Relaxed structures from a DFT study of interstitial Fe in GeSi (F-43m)

They can include metastable forms and reference structures, such as a clean host or a free molecule. Learned potentials proposed many of the starting structures, and made any amorphous part.

A periodic cell (FeGe27Si27, charge +2, atomic moments summing to 3.5 μB), relaxed in r2SCAN with forces of up to 0.19 eV/Å left:
55
Lattice="-8.3202 0 8.3202 0 8.3202 8.3202 -8.3202 8.3202 0" pbc="T T T"
Ge -2.761 0.015 2.759
Ge -5.542 2.784 2.782
Ge -0.01 2.752 2.759
Ge -2.774 5.544 2.773
Ge -8.326 5.565 2.763
Ge -5.562 8.319 2.761
Si -4.158 4.17 4.162
Si -6.928 6.926 4.167
Si -9.718 9.718 4.167
Ge -2.78 2.782 5.543
Ge -5.547 5.542 5.547
Ge -8.324 8.322 5.521
Ge -5.564 0.014 5.561
Ge -11.06 5.639 5.583
Ge -0.012 5.564 5.561
Ge -2.763 8.317 5.561
Ge -5.628 11.052 5.592
Si -6.931 4.159 6.927
Si -4.166 6.927 6.926
Si -12.476 9.716 6.925
Si -9.715 12.481 6.927
Si -9.651 6.966 6.992
Si -6.971 9.646 6.993
Ge -5.564 2.753 8.311
Ge -8.309 5.514 8.335
Ge -13.881 5.565 8.318
Ge -2.762 5.563 8.312
Ge -11.121 8.321 8.32
Ge -5.518 8.308 8.337
Ge -8.319 11.126 8.322
Ge -2.763 11.077 8.319
Ge -8.32 16.632 8.322
Si -9.715 4.158 9.713
Si -12.477 6.927 9.716
Si -6.951 6.944 9.69
Si -9.649 9.646 9.669
Si -15.262 9.701 9.699
Si -4.167 9.722 9.715
Si -12.474 12.473 9.661
Si -6.926 12.48 9.718
Si -9.711 15.262 9.703
Ge -11.049 11.05 11.014
Ge -5.555 5.561 11.089
Ge -8.306 8.308 11.124
Si -9.717 6.928 12.477
Si -12.479 9.679 12.483
Si -6.929 9.721 12.476
Fe -12.434 12.403 12.528
Si -15.301 12.475 12.489
Si -9.696 12.476 12.483
Si -12.477 15.307 12.485
Ge -8.325 11.079 13.88
Si -9.701 9.696 15.263
Si -12.48 12.476 15.27
Si -15.26 15.262 15.253

A periodic cell (FeGe64Si64, atomic moments summing to 2.1 μB), relaxed in r2SCAN with forces of up to 0.14 eV/Å left:
129
Lattice="-11.0936 0 11.0936 0 11.0936 11.0936 -11.0936 11.0936 0" pbc="T T T"
Ge -0.002 0.005 0.004
Ge -2.773 2.774 0.001
Ge -5.546 5.546 0.002
Ge -8.322 8.321 0.029
Ge -2.774 0.002 2.773
Ge -5.546 2.775 2.775
Ge -0.002 2.775 2.773
Ge -2.773 5.549 2.774
Ge -11.094 8.321 2.773
Si -4.161 4.163 4.161
Si -6.933 6.935 4.157
Si -9.707 9.708 4.159
Si -12.48 12.48 4.161
Ge -5.544 0.004 5.545
Ge -8.321 2.772 5.548
Ge -2.774 2.776 5.546
Ge -11.093 5.549 5.548
Ge -0.001 5.545 5.546
Ge -5.547 5.551 5.548
Ge -13.868 8.321 5.547
Ge -8.32 8.321 5.545
Ge -11.093 11.095 5.548
Ge -5.547 11.094 5.547
Si -6.932 4.159 6.933
Si -9.705 6.935 6.935
Si -4.156 6.936 6.933
Si -12.482 9.708 6.934
Si -6.934 9.706 6.934
Si -15.253 12.482 6.934
Si -9.706 12.483 6.934
Si -12.481 15.254 6.935
Ge -8.32 0.028 8.322
Ge -11.092 2.771 8.32
Ge -8.32 5.545 8.321
Ge -16.613 8.32 8.318
Ge -11.095 8.321 8.321
Ge -5.545 8.321 8.321
Ge -0.026 8.32 8.324
Ge -13.87 11.094 8.321
Ge -8.32 11.095 8.321
Ge -16.64 13.866 8.322
Ge -11.095 13.869 8.322
Ge -13.867 16.64 8.322
Ge -8.321 16.609 8.321
Si -9.708 4.16 9.708
Si -12.484 6.935 9.707
Si -6.935 6.936 9.706
Si -15.255 9.713 9.713
Si -9.706 9.707 9.706
Si -4.157 9.708 9.707
Si -18.018 12.479 9.716
Si -12.479 12.478 9.704
Si -6.934 12.484 9.707
Si -15.255 15.255 9.706
Si -9.714 15.253 9.714
Si -12.48 18.019 9.715
Ge -8.319 2.773 11.093
Ge -5.548 5.548 11.093
Ge -11.093 5.551 11.094
Ge -13.869 8.323 11.095
Ge -8.32 8.321 11.096
Ge -2.772 8.32 11.095
Ge -16.633 11.098 11.1
Ge -11.093 11.094 11.094
Ge -5.547 11.095 11.092
Ge -13.866 13.867 11.089
Ge -8.322 13.87 11.095
Ge -11.099 16.635 11.1
Si -12.479 4.163 12.479
Si -15.254 6.934 12.48
Si -9.707 6.935 12.484
Si -18.019 9.714 12.479
Si -12.479 9.706 12.479
Si -6.933 9.709 12.482
Si -20.799 12.483 12.482
Si -15.249 12.486 12.485
Si -9.704 12.478 12.48
Si -4.161 12.48 12.479
Si -12.485 15.25 12.485
Si -18.028 15.255 12.478
Si -6.934 15.254 12.482
Si -15.255 18.029 12.479
Si -9.715 18.02 12.481
Si -12.481 20.8 12.481
Ge -16.639 8.323 13.865
Ge -11.095 8.323 13.87
Ge -5.546 8.321 13.868
Ge -19.413 11.094 13.865
Ge -13.867 11.091 13.867
Ge -8.322 11.093 13.871
Ge -16.645 13.868 13.868
Ge -11.088 13.868 13.867
Ge -19.411 16.641 13.868
Ge -13.867 16.646 13.867
Ge -8.322 16.64 13.866
Si -12.485 12.488 15.248
Si -15.249 15.25 15.249
Si -12.479 6.935 15.255
Si -15.254 9.706 15.255
Si -9.713 9.713 15.257
Si -18.029 12.478 15.255
Si -6.934 12.481 15.253
Si -20.799 15.254 15.252
Si -9.705 15.255 15.256
Si -18.017 18.019 15.254
Si -12.478 18.03 15.256
Si -15.253 20.8 15.253
Ge -13.864 8.323 16.64
Ge -8.317 8.319 16.614
Ge -11.102 11.1 16.633
Ge -19.413 13.869 16.639
Ge -13.868 13.869 16.646
Ge -16.634 16.634 16.636
Si -12.477 9.713 18.021
Si -15.254 12.478 18.029
Si -9.715 12.477 18.019
Si -18.02 15.253 18.02
Si -12.477 15.254 18.029
Si -20.801 18.024 18.026
Si -15.253 18.02 18.02
Si -18.024 20.805 18.024
Ge -13.863 11.094 19.413
Ge -16.638 13.869 19.413
Ge -13.868 16.639 19.412
Fe -19.412 19.387 19.418
Si -12.48 12.481 20.8
Si -15.252 15.253 20.8
Si -18.026 18.025 20.802
Si -20.803 20.805 20.805

A periodic cell (FeGe64Si64, charge +1, atomic moments summing to 2.8 μB), relaxed in r2SCAN:
129
Lattice="-11.0936 0 11.0936 0 11.0936 11.0936 -11.0936 11.0936 0" pbc="T T T"
Ge -0.028 0.05 0.029
Ge -2.781 2.78 0.004
Ge -8.335 8.323 0.051
Ge -2.771 0.001 2.772
Ge -5.542 2.782 2.763
Ge -0.004 2.779 2.781
Ge -8.321 5.539 2.784
Ge -2.774 5.544 2.773
Ge -11.097 8.32 2.778
Ge -5.546 8.315 2.783
Ge -8.322 11.092 2.781
Si -4.161 4.161 4.162
Si -6.938 6.931 4.165
Si -9.707 9.703 4.163
Si -12.478 12.476 4.161
Ge -5.505 0.06 5.505
Ge -2.763 2.781 5.543
Ge -11.093 5.546 5.548
Ge -5.547 5.547 5.547
Ge -0.008 5.543 5.534
Ge -13.863 8.319 5.546
Ge -2.782 8.315 5.546
Ge -11.093 11.091 5.548
Ge -5.548 11.092 5.548
Ge -8.321 13.857 5.545
Ge -8.321 2.771 5.556
Ge -8.321 8.32 5.551
Si -6.934 4.162 6.935
Si -9.706 6.931 6.933
Si -4.164 6.931 6.938
Si -12.477 9.702 6.934
Si -6.933 9.705 6.933
Si -15.236 12.498 6.947
Si -9.705 12.474 6.935
Si -12.476 15.256 6.942
Ge -11.088 2.771 8.321
Ge -5.555 2.771 8.322
Ge -13.858 5.54 8.321
Ge -8.321 5.548 8.321
Ge -2.783 5.54 8.322
Ge -16.602 8.327 8.302
Ge -11.089 8.319 8.32
Ge -5.55 8.32 8.321
Ge -0.051 8.323 8.335
Ge -13.861 11.09 8.32
Ge -8.32 11.088 8.32
Ge -2.78 11.093 8.323
Ge -11.096 13.858 8.319
Ge -5.545 13.857 8.322
Ge -8.32 16.585 8.32
Si -9.706 4.161 9.706
Si -12.475 6.931 9.703
Si -6.933 6.931 9.706
Si -15.245 9.711 9.718
Si -9.707 9.706 9.707
Si -4.163 9.703 9.707
Si -18.022 12.464 9.714
Si -12.482 12.477 9.711
Si -6.934 12.474 9.706
Si -15.26 15.246 9.712
Si -9.722 15.237 9.723
Si -12.495 18.006 9.723
Ge -8.321 2.771 11.089
Ge -16.626 5.544 11.102
Ge -11.094 5.546 11.095
Ge -5.548 5.546 11.093
Ge -13.858 8.315 11.094
Ge -8.319 8.319 11.089
Ge -2.778 8.32 11.097
Ge -16.637 11.088 11.1
Ge -11.093 11.091 11.093
Ge -5.547 11.091 11.094
Ge -13.87 13.863 11.095
Ge -8.319 13.857 11.096
Ge -11.101 16.629 11.102
Si -12.48 4.16 12.48
Si -15.249 6.941 12.485
Si -9.702 6.932 12.476
Si -18.016 9.713 12.494
Si -12.479 9.708 12.48
Si -6.933 9.702 12.477
Si -20.79 12.494 12.495
Si -15.251 12.476 12.482
Si -9.711 12.477 12.482
Si -4.161 12.476 12.479
Si -18.022 15.247 12.475
Si -12.485 15.244 12.485
Si -6.942 15.257 12.476
Si -15.253 18.021 12.481
Si -9.723 18.006 12.495
Si -12.481 20.794 12.481
Ge -8.32 5.54 13.859
Ge -11.094 8.314 13.859
Ge -5.546 8.319 13.863
Ge -13.867 11.089 13.867
Ge -8.319 11.09 13.861
Ge -16.64 13.863 13.864
Ge -11.095 13.863 13.871
Ge -13.867 16.638 13.867
Si -12.486 6.939 15.249
Si -9.717 9.711 15.245
Si -6.946 12.498 15.236
Si -15.248 15.244 15.249
Si -18.013 18.007 15.243
Si -15.247 20.791 15.247
Si -15.255 9.708 15.255
Si -18.022 12.477 15.253
Si -12.482 12.475 15.252
Si -9.711 15.246 15.261
Si -20.792 15.252 15.255
Si -12.481 18.021 15.254
Ge -8.302 8.327 16.602
Ge -11.1 11.087 16.637
Ge -13.864 13.863 16.64
Ge -16.634 16.628 16.634
Si -12.495 9.713 18.016
Si -15.252 12.477 18.022
Si -9.714 12.463 18.022
Si -18.012 15.236 18.012
Si -12.475 15.247 18.023
Si -20.806 18.014 18.032
Si -15.243 18.006 18.013
Si -17.96 20.818 17.959
Fe -19.409 19.464 19.413
Ge -19.411 22.173 19.411
Si -12.495 12.494 20.791
Si -15.255 15.252 20.792
Si -18.032 18.014 20.806
Si -20.86 20.796 20.86

A periodic cell (FeGe27Si27, charge +1, atomic moments summing to 2.8 μB), relaxed in r2SCAN:
55
Lattice="-8.3202 0 8.3202 0 8.3202 8.3202 -8.3202 8.3202 0" pbc="T T T"
Ge -5.681 8.273 2.882
Si -4.189 4.184 4.144
Si -9.727 9.723 4.149
Si -7.03 6.859 4.222
Ge -2.776 2.814 5.523
Ge -2.795 8.331 5.542
Ge -5.588 11.123 5.542
Ge -5.553 5.54 5.566
Ge -8.366 8.333 5.555
Si -6.985 4.174 6.913
Si -9.711 6.877 6.905
Si -4.193 6.967 6.933
Si -12.477 9.725 6.884
Si -6.961 9.719 6.921
Si -9.725 12.515 6.921
Ge -11.045 8.318 8.243
Ge -5.567 2.811 8.292
Ge -8.335 5.543 8.341
Ge -13.894 5.581 8.315
Ge -2.785 5.581 8.299
Ge -5.576 8.345 8.317
Ge -0.023 8.333 8.312
Ge -8.329 11.132 8.291
Ge -2.805 11.11 8.32
Si -9.744 4.178 9.706
Si -12.531 6.987 9.722
Si -6.957 6.962 9.698
Fe -12.553 9.599 9.695
Si -15.287 9.708 9.732
Si -9.692 9.729 9.676
Si -4.189 9.731 9.704
Si -12.504 12.547 9.696
Si -6.949 12.504 9.703
Si -9.735 15.285 9.707
Ge -8.342 2.804 11.099
Ge -11.123 5.582 11.088
Ge -5.582 5.576 11.098
Ge -8.343 8.331 11.096
Ge -2.802 8.344 11.086
Ge -11.113 11.122 11.078
Ge -5.574 11.11 11.088
Ge -8.375 13.855 11.068
Si -9.732 6.957 12.475
Si -12.539 9.707 12.492
Si -6.954 9.727 12.472
Si -15.283 12.514 12.479
Si -9.73 12.489 12.495
Si -12.502 15.282 12.472
Ge -11.148 13.863 13.849
Ge -8.347 5.572 13.859
Ge -5.58 8.328 13.859
Ge -8.353 11.08 13.862
Si -15.282 15.275 15.246
Si -9.742 9.726 15.26
Si -12.512 12.497 15.258

A periodic cell (FeGe27Si27, charge +1, net moment 3 μB), relaxed in HSE06:
55
Lattice="-8.3202 0 8.3202 0 8.3202 8.3202 -8.3202 8.3202 0" pbc="T T T"
Ge -0.039 0.063 0.041
Ge -2.762 2.767 0.018
Ge -5.566 5.55 0.041
Ge -2.737 0.063 2.738
Ge -5.554 2.769 2.785
Ge -0.015 2.77 2.761
Ge -2.78 5.539 2.782
Ge -5.55 8.309 2.779
Si -4.165 4.158 4.166
Si -6.934 6.928 4.164
Si -9.695 9.726 4.184
Ge -8.312 2.768 5.544
Ge -11.057 5.549 5.534
Ge -5.548 5.537 5.55
Ge -8.319 8.308 5.547
Ge -0.039 5.549 5.566
Ge -2.777 8.308 5.552
Ge -5.548 11.037 5.551
Ge -11.103 11.088 5.556
Si -6.932 4.158 6.934
Si -9.704 6.941 6.946
Si -4.161 6.927 6.935
Si -12.475 9.692 6.942
Si -6.947 9.695 6.949
Si -9.714 12.467 6.952
Ge -8.316 5.539 8.317
Ge -11.092 8.31 8.327
Ge -5.545 8.307 8.32
Ge -13.862 11.087 8.314
Ge -8.325 11.079 8.326
Ge -11.093 13.863 8.325
Si -9.709 4.18 9.709
Si -12.472 6.941 9.716
Si -6.945 6.942 9.704
Si -15.233 9.725 9.722
Si -9.708 9.702 9.71
Si -4.184 9.724 9.698
Si -12.467 12.466 9.704
Si -6.952 12.468 9.716
Si -9.707 15.254 9.71
Ge -5.529 5.551 11.059
Ge -8.325 8.31 11.093
Ge -11.092 11.079 11.093
Ge -8.324 13.864 11.097
Si -12.411 15.28 12.414
Si -9.714 6.941 12.474
Si -12.47 9.696 12.472
Si -6.941 9.693 12.476
Si -15.26 12.466 12.477
Si -9.703 12.465 12.469
Fe -13.866 13.902 13.873
Ge -13.869 16.625 13.869
Si -9.721 9.725 15.235
Si -12.477 12.467 15.262
Si -15.326 15.279 15.326

A periodic cell (FeGe27Si27, net moment 2 μB), relaxed in HSE06:
55
Lattice="-8.3202 0 8.3202 0 8.3202 8.3202 -8.3202 8.3202 0" pbc="T T T"
Ge -0.011 0.011 0.01
Ge -2.775 2.77 0.003
Ge -5.553 5.537 0.031
Ge -2.769 0.011 2.767
Ge -5.551 2.774 2.776
Ge -0.007 2.768 2.772
Ge -2.775 5.544 2.778
Ge -5.546 8.315 2.776
Si -4.162 4.164 4.165
Si -6.936 6.936 4.162
Si -9.706 9.712 4.17
Ge -11.072 5.538 5.547
Ge -2.774 8.315 5.547
Ge -5.546 0.029 5.552
Ge -5.548 5.545 5.55
Ge -0.022 5.536 5.554
Ge -8.323 8.314 5.552
Ge -11.093 11.094 5.553
Ge -5.549 11.058 5.55
Si -6.934 4.163 6.935
Si -9.71 6.94 6.941
Si -4.16 6.936 6.937
Si -12.473 9.715 6.945
Si -6.941 9.704 6.941
Si -9.705 12.478 6.945
Ge -8.32 5.545 8.321
Ge -11.095 8.316 8.325
Ge -5.55 8.315 8.322
Ge -13.865 11.093 8.325
Ge -8.323 11.083 8.326
Ge -11.093 13.861 8.323
Si -9.709 4.168 9.708
Si -12.477 6.94 9.711
Si -6.939 6.939 9.709
Si -15.249 9.713 9.712
Si -9.707 9.705 9.711
Si -4.17 9.714 9.706
Si -12.471 12.477 9.71
Si -6.946 12.478 9.711
Si -9.709 15.252 9.71
Ge -5.543 5.535 11.071
Ge -8.32 8.315 11.098
Ge -11.092 11.083 11.095
Ge -8.324 13.862 11.097
Si -9.706 6.938 12.48
Si -12.476 9.705 12.478
Si -6.941 9.714 12.476
Si -15.255 12.476 12.48
Si -9.711 12.478 12.475
Si -12.473 15.272 12.474
Ge -8.323 11.093 13.867
Fe -13.866 13.83 13.874
Si -9.712 9.714 15.248
Si -12.486 12.481 15.256
Si -15.263 15.273 15.267

A periodic cell (FeGe27Si27, charge -1, net moment 3 μB), relaxed in HSE06:
55
Lattice="-8.3202 0 8.3202 0 8.3202 8.3202 -8.3202 8.3202 0" pbc="T T T"
Ge -0.015 0.001 0.013
Ge -5.558 5.534 0.03
Ge -2.773 5.548 2.776
Ge -11.082 8.321 2.765
Ge -5.548 8.318 2.775
Ge -8.324 11.089 2.775
Si -4.163 4.161 4.165
Si -6.937 6.936 4.16
Si -9.706 9.713 4.162
Ge -11.071 5.537 5.54
Ge -2.773 8.317 5.549
Ge -5.547 0.012 5.551
Ge -5.549 5.542 5.55
Ge -8.323 8.318 5.55
Ge -11.089 11.088 5.55
Ge -5.549 11.053 5.55
Ge -8.342 13.854 5.561
Si -6.934 4.16 6.935
Si -9.709 6.941 6.931
Si -4.159 6.935 6.94
Si -12.483 9.717 6.935
Si -6.938 9.707 6.94
Si -9.711 12.484 6.943
Ge -8.323 5.549 8.323
Ge -11.098 8.316 8.319
Ge -5.549 8.316 8.325
Ge -13.869 11.086 8.328
Ge -8.324 11.089 8.327
Ge -2.778 11.092 8.32
Ge -11.087 13.863 8.33
Si -9.709 4.172 9.708
Si -12.486 6.94 9.71
Si -6.931 6.939 9.711
Si -15.256 9.711 9.711
Si -9.707 9.708 9.711
Si -4.163 9.712 9.708
Si -12.475 12.482 9.706
Si -6.941 12.484 9.715
Si -9.708 15.273 9.71
Ge -8.316 8.315 11.103
Ge -11.09 11.089 11.094
Ge -5.548 11.086 11.093
Ge -13.859 13.852 11.073
Ge -8.328 13.863 11.091
Si -9.707 6.939 12.489
Si -12.479 9.708 12.479
Si -6.932 9.716 12.485
Si -15.253 12.482 12.483
Si -9.705 12.486 12.476
Si -12.486 15.271 12.481
Ge -8.327 11.087 13.868
Fe -13.865 13.814 13.874
Si -9.711 9.715 15.255
Si -12.487 12.486 15.253
Si -15.252 15.271 15.257

A periodic cell (FeGe27Si27, charge +4), relaxed in HSE06:
55
Lattice="-8.3202 0 8.3202 0 8.3202 8.3202 -8.3202 8.3202 0" pbc="T T T"
Ge -2.759 2.759 0.043
Ge -5.582 5.566 0.033
Ge -0.059 0.062 0.056
Ge -2.738 0.064 2.74
Ge -5.557 2.769 2.8
Ge -0.04 2.759 2.756
Ge -2.795 5.54 2.798
Ge -8.33 5.551 2.792
Ge -5.563 8.313 2.793
Si -4.178 4.133 4.18
Si -6.939 6.905 4.178
Si -9.707 9.693 4.196
Ge -11.09 5.566 5.539
Ge -8.322 2.769 5.562
Ge -2.795 2.77 5.558
Ge -5.56 5.543 5.561
Ge -0.026 5.558 5.577
Ge -8.325 8.311 5.555
Ge -2.792 8.31 5.566
Ge -5.561 11.064 5.561
Si -6.941 4.132 6.943
Si -4.177 6.904 6.942
Si -9.717 6.931 6.965
Si -12.479 9.664 6.961
Si -6.964 9.684 6.968
Si -9.719 12.43 6.968
Ge -5.561 2.769 8.323
Ge -8.322 5.543 8.324
Ge -2.788 5.549 8.33
Ge -11.097 8.318 8.345
Ge -5.553 8.31 8.328
Ge -8.339 11.079 8.345
Si -9.719 4.173 9.72
Si -12.474 6.928 9.725
Si -6.963 6.93 9.717
Si -15.243 9.691 9.73
Si -9.719 9.684 9.721
Si -4.197 9.693 9.71
Si -12.475 12.432 9.721
Si -6.964 12.433 9.724
Si -9.719 15.208 9.72
Ge -5.539 5.565 11.093
Ge -8.342 8.318 11.098
Ge -11.098 11.079 11.099
Si -12.432 15.267 12.433
Si -9.722 6.929 12.477
Si -12.473 9.686 12.476
Si -6.96 9.666 12.48
Si -15.286 12.429 12.475
Si -9.72 12.433 12.475
Fe -13.878 13.84 13.889
Ge -13.878 16.623 13.878
Si -9.732 9.694 15.242
Si -12.473 12.433 15.287
Si -15.325 15.263 15.327

A periodic cell (FeGe27Si27, charge -2), relaxed in HSE06:
55
Lattice="-8.3202 0 8.3202 0 8.3202 8.3202 -8.3202 8.3202 0" pbc="T T T"
Ge -2.719 0.068 2.72
Ge -8.205 5.622 2.715
Ge -5.535 2.78 2.754
Si -4.142 4.179 4.145
Si -9.659 9.747 4.146
Si -6.885 7.007 4.159
Ge -8.3 2.797 5.516
Ge -5.532 5.567 5.539
Ge -11.072 11.101 5.54
Ge -8.408 8.24 5.561
Ge -5.835 10.778 5.816
Si -6.922 4.18 6.932
Si -9.802 6.834 6.915
Si -4.151 7.008 6.889
Si -12.464 9.71 6.925
Si -9.657 12.501 6.902
Si -7.166 9.533 7.159
Ge -2.713 5.622 8.22
Ge -8.272 0.055 8.273
Ge -8.33 5.537 8.338
Ge -11.109 8.292 8.333
Ge -13.827 11.118 8.313
Ge -5.558 8.253 8.397
Ge -8.447 11.093 8.449
Si -12.389 12.563 9.597
Si -9.708 4.125 9.708
Si -12.519 6.928 9.701
Si -15.215 9.74 9.711
Si -4.141 9.75 9.658
Si -6.897 12.498 9.657
Si -9.652 15.307 9.66
Si -6.905 6.845 9.797
Si -9.827 9.71 9.832
Ge -11.072 5.562 11.074
Ge -8.324 8.296 11.109
Ge -13.801 8.398 11.127
Ge -16.559 11.143 11.127
Ge -11.121 11.249 11.143
Ge -13.716 13.793 11.122
Si -9.575 12.567 12.394
Si -12.408 15.311 12.414
Si -9.697 6.933 12.515
Si -6.916 9.708 12.469
Si -12.611 9.875 12.606
Si -15.093 12.393 12.58
Fe -12.84 12.116 12.838
Ge -11.113 13.785 13.718
Ge -11.123 8.402 13.796
Ge -16.562 13.829 13.824
Ge -13.827 16.63 13.835
Si -12.599 12.378 15.084
Si -9.709 9.742 15.215
Si -15.226 15.261 15.228
Ge -11.126 11.15 16.553
Ge -13.823 13.823 16.558

A periodic cell (FeGe27Si27, charge -2), relaxed in HSE06 with forces of up to 0.20 eV/Å left:
55
Lattice="-8.3202 0 8.3202 0 8.3202 8.3202 -8.3202 8.3202 0" pbc="T T T"
Ge -2.742 0.015 2.74
Ge -8.256 5.581 2.74
Si -9.681 9.719 4.144
Si -4.15 4.18 4.151
Si -6.894 6.984 4.15
Ge -5.54 5.561 5.544
Ge -8.373 8.256 5.549
Ge -11.078 11.092 5.533
Ge -5.728 10.81 5.786
Si -6.919 4.157 6.926
Si -9.752 6.882 6.931
Si -4.151 6.99 6.895
Si -12.469 9.701 6.915
Si -9.686 12.506 6.9
Si -7.1 9.564 7.097
Ge -8.293 0.028 8.288
Ge -13.828 5.543 8.297
Ge -8.319 5.522 8.328
Ge -2.741 5.583 8.261
Ge -11.094 8.306 8.32
Ge -13.84 11.089 8.316
Ge -5.55 8.256 8.375
Ge -8.355 11.118 8.354
Si -12.416 12.507 9.646
Si -9.703 4.129 9.707
Si -12.496 6.962 9.721
Si -15.234 9.723 9.716
Si -9.693 9.707 9.703
Si -4.143 9.726 9.673
Si -6.896 12.505 9.68
Si -9.67 15.278 9.672
Si -6.916 6.87 9.765
Ge -11.076 5.556 11.078
Ge -8.31 8.3 11.099
Ge -13.802 8.404 11.139
Ge -16.592 11.117 11.123
Ge -11.042 11.115 11.064
Ge -5.531 11.093 11.076
Ge -13.789 13.809 11.09
Si -9.632 12.512 12.426
Si -12.437 15.26 12.44
Si -9.719 6.962 12.496
Si -6.908 9.701 12.47
Si -12.512 9.937 12.497
Si -15.201 12.429 12.558
Fe -12.949 12.354 12.903
Ge -8.302 5.54 13.828
Ge -11.142 8.411 13.791
Ge -8.305 11.086 13.846
Ge -11.063 13.821 13.802
Ge -13.837 16.609 13.843
Si -9.719 9.728 15.23
Si -12.551 12.454 15.178
Si -15.241 15.25 15.239
Ge -11.119 11.133 16.585

A periodic cell (FeGe27Si27, charge +3, net moment 5 μB), relaxed in HSE06:
55
Lattice="-8.3202 0 8.3202 0 8.3202 8.3202 -8.3202 8.3202 0" pbc="T T T"
Ge -2.737 2.749 0.043
Ge -5.554 5.553 0.049
Ge -0.056 0.061 0.052
Ge -2.728 0.06 2.72
Ge -0.055 2.739 2.723
Ge -5.548 2.781 2.788
Ge -2.783 5.548 2.789
Ge -8.318 5.55 2.781
Ge -5.552 8.316 2.783
Si -4.166 4.154 4.171
Si -6.932 6.918 4.166
Si -9.706 9.707 4.191
Ge -8.309 2.78 5.55
Ge -11.046 5.552 5.546
Ge -8.316 8.316 5.546
Ge -5.549 11.041 5.549
Ge -5.548 0.022 5.551
Ge -2.784 2.779 5.552
Ge -0.042 5.549 5.554
Ge -5.547 5.554 5.551
Ge -2.778 8.315 5.554
Si -6.927 4.154 6.931
Si -4.162 6.92 6.935
Si -9.699 6.944 6.955
Si -12.466 9.703 6.952
Si -6.952 9.686 6.954
Si -9.716 12.459 6.955
Ge -5.546 2.78 8.314
Ge -8.308 5.549 8.315
Ge -2.779 5.549 8.32
Ge -11.09 8.328 8.329
Ge -5.544 8.314 8.319
Ge -8.325 11.092 8.327
Si -9.712 4.192 9.706
Si -12.465 6.944 9.719
Si -6.949 6.945 9.707
Si -15.225 9.708 9.713
Si -9.708 9.7 9.71
Si -4.193 9.713 9.703
Si -12.463 12.458 9.703
Si -6.953 12.457 9.719
Si -9.708 15.226 9.709
Ge -5.543 5.55 11.057
Ge -8.326 8.33 11.093
Ge -11.09 11.091 11.094
Si -15.29 12.412 12.45
Si -12.407 15.293 12.429
Si -9.712 6.944 12.468
Si -12.464 9.686 12.467
Si -6.948 9.702 12.469
Si -9.698 12.456 12.467
Fe -13.887 13.901 13.851
Si -9.715 9.713 15.227
Si -12.456 12.438 15.28
Si -15.314 15.293 15.328

A periodic cell (FeGe27Si27, charge +2, net moment 2 μB), relaxed in HSE06 with forces of up to 0.10 eV/Å left:
55
Lattice="-8.3202 0 8.3202 0 8.3202 8.3202 -8.3202 8.3202 0" pbc="T T T"
Ge -2.776 2.771 0.025
Ge -0.061 0.074 0.062
Ge -5.586 5.549 0.055
Ge -2.743 0.072 2.744
Ge -0.023 2.774 2.776
Ge -2.792 5.53 2.794
Ge -5.564 8.298 2.791
Si -4.177 4.141 4.178
Si -6.944 6.908 4.176
Si -9.701 9.709 4.197
Ge -11.061 5.545 5.536
Ge -5.559 5.532 5.56
Ge -0.054 5.547 5.586
Ge -8.329 8.3 5.556
Ge -2.79 8.297 5.566
Ge -5.558 11.026 5.56
Ge -11.113 11.084 5.563
Si -6.941 4.14 6.943
Si -4.175 6.906 6.946
Si -9.71 6.923 6.957
Si -12.485 9.676 6.954
Si -6.958 9.674 6.96
Si -9.728 12.444 6.967
Ge -8.326 5.53 8.326
Ge -11.102 8.302 8.336
Ge -5.554 8.299 8.33
Ge -13.878 11.082 8.326
Ge -8.336 11.069 8.338
Ge -11.104 13.862 8.336
Si -9.72 4.164 9.72
Si -12.481 6.923 9.727
Si -6.956 6.922 9.711
Si -15.242 9.708 9.74
Si -9.719 9.682 9.72
Si -4.197 9.707 9.704
Si -12.473 12.442 9.709
Si -6.966 12.445 9.729
Si -9.72 15.234 9.723
Ge -5.531 5.547 11.063
Ge -8.335 8.302 11.103
Ge -11.101 11.069 11.103
Ge -5.562 11.084 11.115
Ge -8.334 13.862 11.107
Si -12.414 15.255 12.418
Si -9.726 6.923 12.482
Si -12.478 9.673 12.479
Si -6.955 9.677 12.486
Si -9.708 12.443 12.475
Si -15.261 12.456 12.496
Ge -8.324 11.083 13.88
Fe -13.877 13.921 13.892
Ge -13.883 16.623 13.883
Si -9.738 9.708 15.243
Si -12.495 12.457 15.262
Si -15.349 15.262 15.348

A periodic cell (FeGe27Si27, charge +2, net moment 4 μB), relaxed in HSE06 with forces of up to 0.12 eV/Å left:
55
Lattice="-8.3202 0 8.3202 0 8.3202 8.3202 -8.3202 8.3202 0" pbc="T T T"
Ge -2.754 2.738 0.048
Ge -0.064 0.046 0.062
Ge -5.564 5.537 0.062
Ge -2.739 0.045 2.735
Ge -0.056 2.735 2.742
Ge -2.792 5.527 2.796
Ge -5.562 8.291 2.796
Si -4.174 4.149 4.177
Si -6.941 6.914 4.179
Si -9.709 9.7 4.201
Ge -5.56 0.031 5.56
Ge -8.328 2.761 5.565
Ge -11.057 5.535 5.557
Ge -5.559 5.523 5.56
Ge -0.052 5.538 5.564
Ge -8.325 8.292 5.558
Ge -2.792 8.29 5.565
Ge -5.559 11.013 5.56
Ge -11.108 11.082 5.557
Si -6.943 4.15 6.945
Si -4.177 6.914 6.943
Si -9.711 6.942 6.965
Si -12.474 9.705 6.965
Si -6.961 9.68 6.963
Si -9.724 12.454 6.963
Ge -8.325 5.526 8.327
Ge -11.099 8.31 8.341
Ge -5.554 8.291 8.328
Ge -13.883 11.082 8.33
Ge -8.332 11.071 8.335
Ge -11.112 13.852 8.328
Si -9.724 4.183 9.717
Si -12.475 6.943 9.729
Si -6.963 6.942 9.715
Si -15.238 9.7 9.731
Si -9.721 9.706 9.719
Si -4.201 9.704 9.71
Si -12.477 12.454 9.716
Si -6.961 12.453 9.728
Si -9.718 15.214 9.722
Ge -5.555 5.539 11.068
Ge -8.341 8.312 11.097
Ge -11.105 11.071 11.107
Ge -5.556 11.082 11.113
Ge -8.326 13.85 11.115
Si -12.426 15.283 12.445
Si -9.724 6.943 12.476
Si -12.476 9.68 12.479
Si -6.966 9.703 12.475
Si -15.288 12.406 12.473
Si -9.711 12.452 12.479
Fe -13.886 13.914 13.878
Si -9.731 9.704 15.24
Si -12.476 12.427 15.282
Si -15.319 15.285 15.332
